Simulation summary

Hg2ZnTe3 (P-3m1, trigonal) was studied in r²SCAN, where its average volume per atom equals 27 Å³ per atom. Within PBEsol, Cd2Sn2S3Te (Cm) is found to have an average volume per atom of 24 Å³ per atom. Mg4Pd3Cu (Pmmm, orthorhombic) was studied in PET-MAD-S 1.6 (machine-learned potential), where its average volume per atom equals 16 Å³ per atom. YCu2Sn2 (P4/nmm, tetragonal) (-1% equibiaxial strain in (001)) was studied in HSE06, where its average volume per atom equals 20 Å³ per atom. Within PBEsol, WMo3 (P2/m) (+1.5% uniaxial strain along [001]) is found to have an average volume per atom of 16 Å³ per atom. Within PBEsol, Hf2Ag2ZnF14 (C2/m) (at 2.5 GPa) is found to have an average volume per atom of 14 Å³ per atom. MgHg2Be2Te5 (R3m) was studied in PBEsol, where its average volume per atom equals 29 Å³ per atom. In the lab, unstrained BaTiO3 (Pm-3m) shows a volume of 12.86 Å³/atom (diffraction). cubic barium titanate (Pm-3m, cubic) (-0.8% equibiaxial strain in (001)) was studied in PET-MAD-S 1.6 (machine-learned potential), where its average volume per atom equals 13 Å³ per atom.